DFT results

We ran r²SCAN on alpha-quartz SiO2 (P3221) (+2% biaxial strain in the (0001) plane) and found that its lattice constant a is 5.018 Å, its lattice constant c is 5.395 Å, its density is 2.544 g/cm³, its mean distance to the nearest neighbour is 1.614 Å, its shortest distance from O to its first shell of neighbours is 1.614 Å and its longest distance from O to its first shell of neighbours is 1.616 Å. Measurements on unstrained SiO2 (P3121) find a = 4.916, c = 5.409 Å (diffraction). Measurements on unstrained SiO2 (β-quartz (low-temperature form, trigonal), P3121) find a density of 2.65 g/cm³ (293 K).
When trigonal ordered Hf0.5Zr0.5S2 (P-3m1, #164) (+2.25% biaxial strain in the (0001) plane) is calculated with r2SCAN+D3(BJ), the lattice constant a is 3.727 Å, the lattice constant c is 11.58 Å, the density is 4.745 g/cm³, the mean distance to the nearest neighbour is 2.567 Å, the shortest distance from S to its first shell of neighbours is 2.558 Å and the longest distance from S to its first shell of neighbours is 2.575 Å.
We ran HSE06 on rhombohedral YSc2AlN4 (R-3m, #166) (at 6 GPa) and found that its lattice constant a is 3.151 Å, its lattice constant c is 30.73 Å, its density is 4.937 g/cm³, its mean distance to the nearest neighbour is 2.202 Å, its shortest distance from Al to its first shell of neighbours is 2.130 Å and its longest distance from Al to its first shell of neighbours is 2.130 Å.
When monoclinic SrAlSiN3 (P21, #4) is calculated with r²SCAN, the lattice constant a is 5.692 Å, the lattice constant b is 5.160 Å, the lattice constant c is 5.726 Å, the density is 4.185 g/cm³, the mean distance to the nearest neighbour is 1.904 Å and the β of the conventional cell is 119.4 °. When SrAlSiN3 (orthorhombic, Cmc21) is measured, the density is 4.145 g/cm³ (calculated from X-ray cell).
We ran r²SCAN on monoclinic Cu2HgSnSe3Te (Cm, #8) (-1% biaxial strain in the (010) plane) and found that its lattice constant a is 8.356 Å, its lattice constant b is 8.504 Å, its lattice constant c is 7.114 Å, its density is 6.539 g/cm³, its mean distance to the nearest neighbour is 2.486 Å and its shortest distance from Se to its first shell of neighbours is 2.402 Å.
We ran HSE06 on CdZn3S2Se2 (Amm2) and found that its lattice constant a is 4.016 Å, its lattice constant b is 8.011 Å, its lattice constant c is 11.38 Å, its density is 4.813 g/cm³, its mean distance to the nearest neighbour is 2.416 Å and its mean distance from S to its 4 nearest neighbours is 2.422 Å.
We ran r2SCAN+D3(BJ) on trigonal Hf2ZrS4Te2 (P3m1, #156) and found that its lattice constant a is 3.737 Å, its lattice constant c is 18.67 Å, its density is 6.116 g/cm³, its mean distance to the nearest neighbour is 2.623 Å, its shortest distance from S to its first shell of neighbours is 2.525 Å and its longest distance from S to its first shell of neighbours is 2.567 Å.
When HfTiGe2O8 (I-4) (at 4 GPa) is calculated with r²SCAN, the lattice constant a is 4.756 Å, the lattice constant c is 10.32 Å, the density is 7.108 g/cm³, the mean distance to the nearest neighbour is 1.814 Å, the shortest distance from Hf to its first shell of neighbours is 2.087 Å and the longest distance from Hf to its first shell of neighbours is 2.247 Å.
We ran r²SCAN on MoN2 (P-6m2) (-1% biaxial strain in the (0001) plane) and found that its lattice constant a is 2.880 Å, its lattice constant c is 3.896 Å, its density is 7.353 g/cm³, its mean distance to the nearest neighbour is 1.622 Å, its shortest distance from Mo to its first shell of neighbours is 2.082 Å and its longest distance from Mo to its first shell of neighbours is 2.082 Å.
When monoclinic CdZn2S3 (Cc, #9) (at 2 GPa) is calculated with r²SCAN, the lattice constant a is 6.727 Å, the lattice constant b is 11.71 Å, the lattice constant c is 6.698 Å, the density is 4.521 g/cm³, the mean distance to the nearest neighbour is 2.345 Å and the shortest distance from Zn to its first shell of neighbours is 2.307 Å.
We ran r²SCAN on orthorhombic Ta7Mo (Cmmm, #65) (-0.8% biaxial strain in the (010) plane) and found that its lattice constant a is 6.529 Å, its lattice constant b is 13.27 Å, its lattice constant c is 3.247 Å, its density is 16.09 g/cm³, its mean distance to the nearest neighbour is 2.810 Å and its shortest distance from Mo to its first shell of neighbours is 2.785 Å.
We ran HSE06 on rhombohedral Y2Sc2AlN5 (R3m, #160) (-2% uniaxial strain along [1-100]) and found that its lattice constant a is 3.197 Å, its lattice constant c is 39.55 Å, its density is 5.119 g/cm³, its mean distance to the nearest neighbour is 2.227 Å, its shortest distance from Sc to its first shell of neighbours is 2.227 Å and its longest distance from Sc to its first shell of neighbours is 2.283 Å.
When tetragonal Mn3Ga (+1% uniaxial strain along [001]) is calculated with r²SCAN, the lattice constant a is 3.806 Å, the lattice constant c is 7.385 Å, the density is 7.281 g/cm³, the mean distance to the nearest neighbour is 2.651 Å, the shortest distance from Ga to its first shell of neighbours is 2.651 Å and the longest distance from Ga to its first shell of neighbours is 2.691 Å. Measurements on unstrained Mn3Ga (tetragonal, I4/mmm) find a = 3.91, c = 7.1 Å and a density of 7184 kg/m³ (300 K, from X-ray cell).
We ran r²SCAN on hexagonal HfNiP (P-6m2, #187) (+1.2% biaxial strain in the (0001) plane) and found that its lattice constant a is 3.767 Å, its lattice constant c is 3.545 Å, its density is 10.22 g/cm³, its mean distance to the nearest neighbour is 2.385 Å, its shortest distance from P to its first shell of neighbours is 2.175 Å and its longest distance from P to its first shell of neighbours is 2.175 Å.
We ran r²SCAN on triclinic Ag2HgCl3I (P1, #1) and found that its lattice constant a is 5.907 Å, its lattice constant b is 5.950 Å, its lattice constant c is 7.241 Å, its density is 4.973 g/cm³ and its mean distance to the nearest neighbour is 2.573 Å.
When rhombohedral Y2CBr2 (R-3m, #166) is calculated with HSE06+D3, the lattice constant a is 3.740 Å, the lattice constant c is 29.62 Å, the density is 4.856 g/cm³, the mean distance to the nearest neighbour is 2.674 Å, the shortest distance from Br to its first shell of neighbours is 2.886 Å and the longest distance from Br to its first shell of neighbours is 2.886 Å. Experiment gives it a = 3.755, c = 29.125 Å (3-layer polytype).